monoclinic wolframite-type copper tungstate [P2/c], +3% equibiaxial strain in (010); hybrid DFT (HSE06) (remark: not the ground state); largest local spin magnetic moment μ_spin 0.787 Bohr magnetons; vs experimental value: unstrained CuWO4 (P-1): ordered moment 0.67 μB (for Cu)
AuCuBaF₆ [C2]; r2SCAN-L (remark: doubtful: the run may have ended in a false, metastable or unconverged electronic or spin state); largest local spin magnetic moment μ_spin 0.000 Bohr magnetons
SnCu₂GeO₆ [Pmm2]; MS0 (remark: not the ground state); largest local spin magnetic moment μ_spin 0.722 Bohr magnetons
CrRbKH₅ [Pmmm]; DFT (LDA) (remark: not the ground state); largest local spin magnetic moment μ_spin 2.685 Bohr magnetons
Ba2LaRuO6 [R-3], +2% uniaxial strain along [0001], other dimensions held; DFT-PBEsol (remark: not the ground state); largest local spin magnetic moment μ_spin 1.676 Bohr magnetons; strain energy per atom 3.128 meV per atom; σ (uniaxial, tension positive) 3.169 GPa; vs experimental value: unstrained Ba2LaRuO6 (P-1): ordered moment 1.96 μB (powder, for Ru, neutron diffraction)
RuPbTeO₆ [P312], at 10 gigapascals; r2SCAN+SOC; largest local spin magnetic moment μ_spin 1.448 Bohr magnetons; maximum magnitude of the site-projected orbital moment 0.028 Bohr magnetons
MoSrF₆ [I4/m], +2% strain along [110], no Poisson relaxation; DFT (r2SCAN); largest local spin magnetic moment μ_spin 1.286 Bohr magnetons; strain energy per atom 3.030 meV per atom; σ (uniaxial, tension positive) 2.160 GPa
InMoO₄ [I4₁md]; hybrid DFT (HSE06); largest local spin magnetic moment μ_spin 0.597 Bohr magnetons
VCdAg₂S₂Te₂ [Fmm2]; hybrid DFT (HSE06); largest local spin magnetic moment μ_spin 1.166 Bohr magnetons
PtIrCaO₆ [P312]; SCAN+rVV10; largest local spin magnetic moment μ_spin 1.297 Bohr magnetons
SnCoCl₅F [P1]; DFT-PBEsol; largest local spin magnetic moment μ_spin 2.436 Bohr magnetons
AgFeBa₂ [R3m], fixed Ba₂FeLi cell; hybrid DFT (HSE06); largest local spin magnetic moment μ_spin 3.389 Bohr magnetons
Au₂WTi₃ [P4/mmm]; HISS (remark: doubtful); largest local spin magnetic moment μ_spin 1.153 Bohr magnetons
vanadium(III) oxybromide (VOBr) [Pmmn]; HSE06+D3(BJ); largest local spin magnetic moment μ_spin 1.881 Bohr magnetons
corundum-type vanadium sesquioxide, +0.8% uniaxial deformation along [0001]; hybrid DFT (HSE06); largest local spin magnetic moment μ_spin 1.675 Bohr magnetons; strain energy per atom 0.584 meV per atom; σ (uniaxial, tension positive) 2.220 GPa; vs experimental value: unstrained V2O3 (R-3c): ordered moment 1.2 μB (for V)
CdI2-type vanadium diiodide [P3̄m1], +3% uniaxial deformation along [11̄00]; rVV10; largest local spin magnetic moment μ_spin 2.781 Bohr magnetons; strain energy per atom 4.497 meV per atom; σ (uniaxial, tension positive) 1.498 GPa
CoY₆O₁₂ [R3̄]; optB88-vdW; largest local spin magnetic moment μ_spin 1.468 Bohr magnetons
Mn2VO4 [C2/m]; hybrid DFT (HSE06) (remark: not the ground state); largest local spin magnetic moment μ_spin 4.191 Bohr magnetons
TlGdS₂ [R3̄m]; PBEsol+U+SOC; largest local spin magnetic moment μ_spin 6.829 Bohr magnetons; maximum magnitude of the site-projected orbital moment 0.007 Bohr magnetons
VKI₃ [P6₃/mmc]; hybrid DFT (HSE06) (remark: not the ground state); largest local spin magnetic moment μ_spin 2.811 Bohr magnetons
MgLu2CoO6 [R-3]; hybrid DFT (HSE06); largest local spin magnetic moment μ_spin 0.983 Bohr magnetons
SnMnSr [P4/nmm], fixed BaMnSn cell; DFT (r2SCAN); largest local spin magnetic moment μ_spin 4.426 Bohr magnetons
CrRbS₂ [R3m], -1% equibiaxial strain in (101̄0); DFT (r2SCAN); largest local spin magnetic moment μ_spin 2.971 Bohr magnetons; strain energy per atom 1.729 meV per atom; average in-plane normal stress (+ tensile, − compressive) -1.295 GPa
Mn₃Co₂O₈ [P6₃mc]; BEEF-vdW (remark: not the ground state); largest local spin magnetic moment μ_spin 2.611 Bohr magnetons
FeInLa₂O₆ [R3̄]; DFT (r2SCAN) (remark: not the ground state); largest local spin magnetic moment μ_spin 4.053 Bohr magnetons
Sr2FeO3 [Immm]; DFT (r2SCAN); largest local spin magnetic moment μ_spin 3.473 Bohr magnetons; vs experimental value: Sr2FeO3 (phase not stated): ordered moment 3.1 μB (for Fe)
VSSe [P3m1]; HSE06+D3(BJ); largest local spin magnetic moment μ_spin 1.119 Bohr magnetons
Ca2MnI6 [P-31m]; DFT (LDA); largest local spin magnetic moment μ_spin 4.295 Bohr magnetons; isotropic shear modulus μ (Hill approximation) 10.06 GPa; Hill-averaged Young's modulus 25.77 GPa; elastic constant C11 41.35 GPa; elastic constant C12 12.59 GPa; elastic constant C13 10.84 GPa
ZnFeP2O7 [P1]; GAM; largest local spin magnetic moment μ_spin 3.638 Bohr magnetons
MnO [Cmc21], -3% biaxial strain in the (001) plane; r2SCAN0; largest local spin magnetic moment μ_spin 4.234 Bohr magnetons; strain energy per atom 11.05 meV per atom; average in-plane normal stress (+ tensile, − compressive) -4.600 GPa; vs experimental value: unstrained MnO (Fm-3m): ordered moment 4.58 μB (for Mn)
VSnS₃Se [P3m1]; hybrid DFT (HSE06); largest local spin magnetic moment μ_spin 1.182 Bohr magnetons
MnCa₂N₂ [C2/m]; DFT-PBEsol; largest local spin magnetic moment μ_spin 1.470 Bohr magnetons